## trigonal Al2SeS (P3m1, trigonal), substitutional arsenic on the sulfur site (AsS) (site 2 of 4), 1-in-12 replacement
r2SCAN+D3(BJ) results
largest local magnetic moment (spin contribution): 0.247 μB

## orthorhombic FeOCl (Pmmn, orthorhombic)
LDA+U results
remark: not the ground state
largest local magnetic moment (spin contribution): 4.212 μB

## goethite (HFeO2)
PBE+U results
largest local magnetic moment (spin contribution): 3.833 μB
experimental value: ordered moment 3.8 μB (powder, for Fe, quoted from Bocquet and Kennedy)

## TaVN2 (P-6m2), (11-20) surface, 4.3 Å film
DFT (PBEsol) results
remark: doubtful
largest local magnetic moment (spin contribution): 0.592 μB

## huebnerite MnWO4
DFT (PBE) results
largest local magnetic moment (spin contribution): 4.377 μB
experimental value: ordered moment 4.42 μB (for Mn)

## K3TaNb2O9 (Amm2), neutral Nb vacancy, 30-atom cell
DFT (r2SCAN) results
largest local magnetic moment (spin contribution): 0.683 μB

## rhombohedral InGaCuO4 (R3m, rhombohedral)
DFT (r2SCAN) results
largest local magnetic moment (spin contribution): 0.670 μB

## monoclinic CoC2N2S2 (C2/m, monoclinic)
DFT (PBE) results
largest local magnetic moment (spin contribution): 0.800 μB
experimental value: ordered moment 3.018 μB (for Co, 1.5 K, powder neutron diffraction)

## MnZnS2 (P3m1)
DFT (PBEsol) results
remark: not the ground state
largest local magnetic moment (spin contribution): 4.165 μB

## rhombohedral SbTiO3 (R3m, rhombohedral), (11-20) surface plane, 5.6 Å slab
DFT (PBEsol) results
largest local magnetic moment (spin contribution): 0.321 μB

## tetragonal HfZr3O8 (P-4m2, tetragonal), substitutional lanthanum on the zirconium site (LaZr) (site 1 of 2), 8.33% La doping
DFT (PBEsol) results
largest local magnetic moment (spin contribution): 0.067 μB

## brucite-type H2FeO2, atomically thin sheet, 1-layer
r2SCAN+rVV10 results
largest local magnetic moment (spin contribution): 3.675 μB

## O3-type NaCrS2 (R-3m), (11-20) surface, 7.1 Å film
HSEsol results
largest local magnetic moment (spin contribution): 2.913 μB

## orthorhombic Ag5PS4Cl2 (Amm2, orthorhombic), substitutional antimony on the sulfur site (SbS) (4-fold site), 1-in-12 replacement
DFT (r2SCAN) results
largest local magnetic moment (spin contribution): 0.161 μB

## HfVO4 (P21), (001) surface, 9.9 Å film
DFT (PBEsol) results
largest local magnetic moment (spin contribution): 0.862 μB

## rhombohedral GeCrTe3 (R-3, rhombohedral), atomically thin sheet, 1-layer
WC results
largest local magnetic moment (spin contribution): 3.158 μB

## NiAs-type CrTe (P63/mmc, hexagonal), (10-10) surface plane, 7.1 Å slab
DFT (PBEsol) results
largest local magnetic moment (spin contribution): 4.309 μB

## orthorhombic Cd2GaTaP4 (Pmm2, orthorhombic), neutral antisite tantalum on the gallium sublattice (TaGa), supercell size: 32 atoms
r2SCAN+D3(BJ) results
largest local magnetic moment (spin contribution): 0.242 μB

## monoclinic GeSiO4 (Pc, monoclinic), neutral hydrogen at an interstitial site (H_i), supercell size: 24 atoms
DFT (PBEsol) results
remark: doubtful
largest local magnetic moment (spin contribution): 0.109 μB

## orthorhombic BaCl2 (Pnma, orthorhombic), neutral barium vacancy (VBa), supercell size: 24 atoms
DFT (PBE) results
remark: doubtful
largest local magnetic moment (spin contribution): 0.239 μB

## rhombohedral perovskite AlLaO3, neutral aluminum vacancy (VAl), supercell size: 40 atoms
DFT (PBEsol) results
largest local magnetic moment (spin contribution): 0.207 μB

## rhombohedral LiLa2FeO6 (R-3, rhombohedral)
DFT (r2SCAN) results
largest local magnetic moment (spin contribution): 2.545 μB

## tetragonal LaOH (P4/nmm, tetragonal), substitutional nitrogen on the oxygen site (NO), 1-in-8 replacement
DFT (PBE) results
largest local magnetic moment (spin contribution): 0.579 μB

## monoclinic Si4N4SO (Cm, monoclinic), neutral nitrogen vacancy (VN) (site 2 of 2), supercell size: 30 atoms
DFT (PBE) results
largest local magnetic moment (spin contribution): 0.165 μB